DFT results

CoIr$_2$Ru (space group P4/mmm) was studied in DFT-PBEsol, where its calculated band gap equals 0.0 eV.
Neutral F in an interstitial position ($\mathrm{F_{i}}$) in WCuBa$_2$O$_6$ (space group I4/mmm) (30-atom cell, from the pure elements) was studied in DFT-r2SCAN, where its formation energy equals -0.1 eV.
NaP (sodium monophosphide) (space group P2$_1$2$_1$2$_1$) was studied in DFT-HSE06, where its lattice constant a equals 5.595 Å, its lattice constant b equals 6.025 Å, its lattice constant c equals 10.09 Å, its density equals 2.108 g/cm³, its mean distance to the nearest neighbour equals 2.554 Å and its shortest distance between two atoms equals 2.211 Å. When it is measured, a = 5.643, b = 6.038, c = 10.142 Å (diffraction, on the paper's own axes).
A neutral Mg antisite on the Zn site ($\mathrm{Mg_{Zn}}$) (site 1 of 3) in Zn$_3$MgSSe$_3$ (space group Cm) (32-atom cell, from the pure elements) was studied in DFT-r2SCAN, where its formation energy equals -1.2 eV.
Within DFT-PBEsol, Mg5In (space group C2) is found to have a density of states within about 0.4 eV of the Fermi level of 0.409 states/eV per atom.
A neutral Sc vacancy in ScPt3Ga3 (space group R-3) (28-atom cell, from the pure elements) was studied in PET-OMat-S (machine-learned potential), where its formation energy equals 3.0 eV.
Within DFT-PBEsol, Ga$_3$Ni$_4$Y$_2$Si (space group P-4m2) is found to have a density of states within about 0.4 eV of the Fermi level of 0.628 states/eV per atom.
The (10-10) facet of NiScLaP$_2$ (space group P6$_3$mc) (13.8 Å film) was studied in DFT-HSE06, where its calculated band gap equals 0.0 eV.
A S-for-F substitution ($\mathrm{S_{F}}$) in Sr$_2$CN$_2$F$_2$ (space group P-3m1) (1 in 8) was studied in DFT-PBEsol, where its net spin moment of the cell equals 1 μB and its largest spin moment on one atom equals 0.353 μB.
Within DFT-r2SCAN, the (110) surface of RuRhPt2Al4 (space group P4mm) (4.3 Å film) is found to have a surface energy of 1.8 J/m2.
Within HISS, an Y-for-Hf substitution ($\mathrm{Y_{Hf}}$) in CuHfGe$_2$ (space group P4/nmm) (1 in 8) is found to have a density of states within about 0.4 eV of the Fermi level of 0.302 states/eV per atom.
The (100) facet of InBa$_2$O$_3$Br (space group P4/nmm) (6.4 Å film) was studied in DFT-PBEsol, where its electron affinity equals 3.2 eV.
The (110) surface of LaPtAuGa2 (space group P4/nmm) (8.7 Å film) was studied in DFT-r2SCAN, where its work function equals 3.9 eV.
Within vdW-DF-C09, a Zn-for-Nb substitution ($\mathrm{Zn_{Nb}}$) in 1T-niobium disulphide (space group P-3m1) (1 in 9) (remark: doubtful: it includes the strain energy of another functional's geometry) is found to have a substitution energy of 2.8 eV.
A Ga-for-In substitution ($\mathrm{Ga_{In}}$) in InPd$_7$ (space group Fm-3m) (1 in 4) was studied in DFT-r2SCAN, where its lattice constant a equals 7.873 Å, its mean distance from the doped site to its 12 nearest neighbours equals 2.741 Å and its change in volume per atom equals -1.073 %.
The (100) facet of SnCoHf$_2$ (space group P2$_1$/m) (10.9 Å film) was studied in DFT-r2SCAN, where its density of states within about 0.2 eV of the Fermi level equals 0.692 states/eV per atom.
The (010) facet of Al$_5$Cu$_2$AgCo$_2$ (space group Cm) (8.0 Å film) was studied in DFT-r2SCAN, where its work function equals 4.7 eV.
Within DFT-PBEsol, AlIn$_4$P$_2$Sb$_3$ (space group C2) is found to have a calculated smallest direct gap of 0.233 eV.
Cu$_5$Ge (space group Cmmm) was studied in PET-MAD-S 1.6 (machine-learned potential), where its volume equals 12 Å³/atom.
The (0001) facet of Ir (iridium) (space group P6$_3$/mmc) (4.4 Å film) was studied in optPBE-vdW, where its work function equals 5.6 eV. When Ir (Fm-3m) is measured, the work function is 5.6 eV.
GaZn$_2$LaGe (space group Imm2) was studied in PET-MAD-S 1.6 (machine-learned potential), where its formation energy equals -0.6 eV/atom.
The (10-10) facet of Ga$_2$Ti$_6$As (space group P-62m) (6.0 Å film) was studied in DFT-PBEsol, where its density of states within about 0.2 eV of the Fermi level equals 1.720 states/eV per atom.
The (11-20) facet of AgInTe$_2$ (silver indium telluride) (space group P3m1) (6.8 Å film) was studied in DFT (LDA) (remark: doubtful: it includes the strain energy of another functional's geometry), where its surface energy equals 0.3 J/m2.
Within rev-vdW-DF2, Co$_4$FeMn$_3$ (space group Pmm2) is found to have a density of states within about 0.4 eV of the Fermi level of 1.395 states/eV per atom, a spin polarisation near the Fermi level of 10.80 % and a largest spin moment on one atom of 1.378 μB.